{"compound": "PdGa", "space_group": "P2₁3", "system": "(0 0 1) surface, 9.8 Å slab", "method": "r²SCAN+D3(BJ)-ATM", "density of states within about 0.2 eV of the Fermi energy [states/eV per atom]": 0.288}
{"compound": "BaIrIn₂", "space_group": "Cmcm", "system": "(1 1 0) surface, 4.1 Å slab", "method": "DFT (r2SCAN)", "remark": "doubtful", "vacuum work function [eV]": 3.31}
{"compound": "Pb₅SnS₃Se₃", "space_group": "Pm", "system": "neutral tin-on-lead antisite defect (site 2 of 5), pure-element reservoirs, 24-atom supercell", "method": "PET-OMAD-S (machine-learned potential)", "E_f [eV]": 0.19}
{"compound": "Ni₃CuAl₂", "space_group": "P4/mmm", "method": "DFT (r2SCAN)", "a-axis lattice constant [Å]": 2.892, "lattice parameter c [Å]": 8.195, "density ρ [g/cm^3]": 7.112, "mean nearest-neighbor separation [Å]": 2.446, "smallest interatomic separation [Å]": 2.433}
{"compound": "TmAg2In", "space_group": "Fm-3m", "method": "DFT-PBEsol", "density of states within about 0.2 eV of the Fermi energy [states/eV per atom]": 2.639, "Fermi velocity averaged over the Fermi surface [10⁵ m/s]": 1.383, "degree of spin polarisation around E_F [%]": -82.47, "maximum site-projected spin moment [μ_B]": 1.368}
{"compound": "Ca₂Pb₄TeSe₃S₂", "space_group": "Pmm2", "method": "N12-SX", "remark": "doubtful: it includes the strain energy of another functional's geometry", "enthalpy of mixing ΔH_mix from the Pmmm end members Ca₂Pb₄Te₃Se₃ and Ca₂Pb₄Se₃S₃ [meV/atom]": -1.489}
{"compound": "TaRuCu₂", "space_group": "I4/mmm", "system": "(1 0 0) surface, 5.4 Å slab", "method": "hybrid DFT (HSE06)", "calculated E_g [eV]": 0.00}
{"compound": "TiPd₃", "space_group": "I4/mmm", "method": "DFT-PBEsol", "heat of formation [eV atom⁻¹]": -0.63, "measured": "TiPd3 (P63/mmc): formation enthalpy -260 kJ/mol"}
{"compound": "RuZnO₄", "space_group": "P2/c", "system": "(0 0 1) surface, 5.0 Å slab", "method": "DFT (r2SCAN)", "vacuum work function [eV]": 5.78}
{"compound": "BiSbSe2Te", "space_group": "R3m", "system": "sheet, 1 layer", "method": "rev-vdW-DF2", "heat of formation [eV atom⁻¹]": -0.18}
{"compound": "HfRu₂Si₂", "space_group": "I4/mmm", "method": "DFT-PBEsol", "density of states within about 0.2 eV of the Fermi energy [states/eV per atom]": 0.362, "Voigt–Reuss–Hill shear modulus [GPa]": 84.03, "Young's modulus (Voigt–Reuss–Hill average) [GPa]": 222.4, "C11 [GPa]": 314.4, "C12 [GPa]": 164.9, "C13 [GPa]": 149.0}
{"compound": "hexagonal chromium disilicide", "system": "substitutional lead impurity at the chromium site, 1/9 substitution", "method": "DFT (r2SCAN)", "a-axis lattice constant [Å]": 4.488, "lattice parameter c [Å]": 6.428, "average bond length at the dopant site (10 nearest neighbors) [Å]": 2.716, "volumetric strain based on volume per atom [%]": 8.081}
{"compound": "ZrTiMo2C4", "space_group": "C2/m", "system": "(010) surface, 7.7 Å film", "method": "DFT (r2SCAN)", "density of states within about 0.2 eV of the Fermi energy [states/eV per atom]": 0.501}
{"compound": "Ba₄AgZn", "space_group": "P4/mmm", "method": "r²SCAN+SOC", "density of states within about 0.4 eV of the Fermi energy [states/eV per atom]": 0.988}
{"compound": "CoAu₂AgIn", "space_group": "P3m1", "system": "(112̄0) surface, 6.5 Å slab", "method": "DFT-PBEsol", "remark": "doubtful: the cells may differ in a second way, such as a distortion that only some of them made, so their differences needn't come from the stated change", "vacuum work function [eV]": 4.57}
{"compound": "MoIr5", "space_group": "C2/m", "system": "(010) surface, 7.7 Å film", "method": "N12", "remark": "doubtful: it includes the strain energy of another functional's geometry", "surface energy σ [J/m²]": 3.31}
{"compound": "MgCdZnSe3", "space_group": "P3m1", "system": "(11-20) surface, 10.4 Å film", "method": "hybrid DFT (HSE06)", "surface energy σ [J/m²]": 0.36}
{"compound": "Sr2CuInO3S", "space_group": "P4/nmm", "system": "Ca substituting for Sr (4-fold site), 1 in 8", "method": "hybrid DFT (HSE06)", "calculated largest gap near E_F [eV]": 2.025, "calculated gap between the highest occupied and lowest unoccupied levels [eV]": 2.025, "measured": "undoped Sr2CuInO3S (P4/nmm): band gap 2.29 eV (powder, diffuse reflectance)"}
{"compound": "SrMo₂S₆", "space_group": "C2/m", "method": "DFT (r2SCAN)", "a-axis lattice constant [Å]": 5.910, "b lattice parameter [Å]": 10.80, "lattice parameter c [Å]": 6.748, "density ρ [g/cm^3]": 3.676, "mean nearest-neighbor separation [Å]": 2.394, "Mo–neighbour distance averaged over the 7 closest atoms [Å]": 2.467}
{"compound": "stannite-type CZTS", "system": "substitutional titanium impurity at the tin site, 1/5 substitution", "method": "DFT (r2SCAN)", "substitution energy E_sub [eV]": -2.66}
{"compound": "Hf₃Zr₂MnGaSb₂", "space_group": "Amm2", "method": "DFT (r2SCAN)", "total magnetic moment per atom [μB/atom]": 0.38}
{"compound": "In₂SeS", "space_group": "Pmn2₁", "method": "DFT-PBEsol", "remark": "doubtful: it relaxed to a cell whose proportions differ from the given one's by over 8%", "bulk modulus [GPa]": 33}
{"compound": "Mg2HgZnTe4", "space_group": "P3m1", "system": "(11-20) surface, 9.0 Å film", "method": "SG4", "ionization potential [eV]": 5.35}
{"compound": "BaPdO3", "space_group": "P63mc", "method": "BLYP", "calculated E_g [eV]": 1.45}